Calculated properties

crystal & symmetry & case & theory & κ$_{C}$/(κ$_{P}$ + κ$_{C}$) at 300 K (phonon BTE, ML potential) [%] & fraction of the scattering of heat-carrying phonons arising from four-phonon (4ph) processes at 300 K in a Boltzmann transport calculation with a machine learning interatomic potential (MLIP) [%] & phonon MFP at 50% of cumulative κ$_{L}$ at 300 K from the Boltzmann transport equation with an MLIP [nm] & MLIP lattice thermal conductivity in the a direction at 300 K from the phonon BTE [W/(m·K)] & lattice thermal conductivity κ$_{b}$ at 300 K from BTE calculations with an ML potential [W/(m·K)] & κ$_{L}$,c(300 K) from MLIP + phonon BTE [W/(m·K)] & observed \\
\hline
RbKHfTaON$_{3}$ & #61 & temperature: 300 & Boltzmann equation in PET-MAD, on a structure that the potential relaxed and DFT didn't & 50.02 & 18.9 & 3.4 & 0.94 & 0.98 & 1.10 & - \\
AgAlSi$_{2}$As$_{4}$ & #82 & temperature: 300 & Boltzmann equation in PET-MAD, on a structure that the potential relaxed and DFT didn't & 1.34 & 12.8 & 95.4 & 8.22 & 8.22 & 5.98 & - \\
BePd$_{2}$S$_{3}$ & #115 & temperature: 300 & Boltzmann equation in PET-MAD, on a structure that the potential relaxed and DFT didn't & 0.44 & 6.2 & 98.7 & 37.17 & 37.17 & 8.74 & - \\
NiMnAl2O6 & R3 & temperature: 300 & Boltzmann equation in PET-OMat, on a structure that the potential relaxed and DFT didn't & 2.00 & 2.0 & 60.0 & 16.10 & 16.10 & 18.21 & - \\
LuRu$_{3}$RhP$_{12}$ & #148 & temperature: 300 & Boltzmann equation in PET-MAD, on a structure that the potential relaxed and DFT didn't & 7.00 & 10.0 & 13.8 & 4.09 & 4.09 & 4.11 & - \\
Mg$_{3}$Cd$_{3}$As$_{4}$ & #205 & temperature: 300 & Boltzmann equation in PET-MAD, on a structure that the potential relaxed and DFT didn't & 26.96 & 10.5 & 53.4 & 0.93 & 0.93 & 0.93 & - \\
LaLuB2O6 & P-1 & temperature: 300 & Boltzmann equation in PET-MAD, on a structure that the potential relaxed and DFT didn't & 60.28 & 14.3 & 1.5 & 0.95 & 0.81 & 1.02 & - \\
Tl2Ag4La4Te9 & C2/m & temperature: 300 & Boltzmann equation in PET-MAD, on a structure that the potential relaxed and DFT didn't & 38.20 & 22.6 & 3.1 & 0.28 & 0.50 & 0.28 & - \\
La$_{2}$AsP & #166 & temperature: 300 & Boltzmann equation in PET-MAD, on a structure that the potential relaxed and DFT didn't & 0.78 & 7.9 & 40.9 & 8.85 & 8.85 & 10.67 & - \\
BN & #186 & temperature: 300, grain: 20 & Boltzmann equation in PET-MAD, on a structure that the potential relaxed and DFT didn't & 0.30 & 4.1 & 250.1 & 46.53 & 46.53 & 156.73 & BN (P63/mmc): thermal conductivity = 4.8 W/(m K) (along c, 295 K, time-domain thermoreflectance); BN (phase not stated): thermal conductivity = 390 W/(m K) (polycrystal, in the basal plane, 300 K, pyrolytic, 4.4% porosity) \\
Na$_{2}$CuAuO$_{4}$ & #10 & temperature: 300 & Boltzmann equation in PET-MAD, on a structure that the potential relaxed and DFT didn't & 3.30 & 10.0 & 14.8 & 2.45 & 24.20 & 4.05 & - \\
Cu$_{6}$ThO$_{8}$ & #225 & temperature: 300, grain: 50 & Boltzmann equation in PET-MAD, on a structure that the potential relaxed and DFT didn't & 2.93 & 4.6 & 59.8 & 9.76 & 9.76 & 9.76 & - \\
Cs2Si2Te2S3 & C2/c & temperature: 300 & Boltzmann equation in PET-MAD, on a structure that the potential relaxed and DFT didn't & 45.94 & 12.2 & 9.9 & 0.25 & 0.21 & 0.22 & - \\
BeGa$_{2}$O$_{4}$ & #11 & temperature: 300 & Boltzmann equation in PET-MAD, on a structure that the potential relaxed and DFT didn't & 1.39 & 8.4 & 36.4 & 13.71 & 32.15 & 12.44 & - \\
MgO & #225 & temperature: 300 & Boltzmann equation in PET-MAD, on a structure that the potential relaxed and DFT didn't & 0.46 & 10.2 & 34.3 & 53.96 & 53.96 & 53.96 & thermal conductivity = 37 W/(m K) (NaCl structure), thermal conductivity = 36 W/(m K) (cubic) \\
Rh2WO6 & P-31m & temperature: 300 & Boltzmann equation in PET-MAD, on a structure that the potential relaxed and DFT didn't & 2.00 & 2.0 & 75.3 & 26.58 & 26.58 & 23.09 & - \\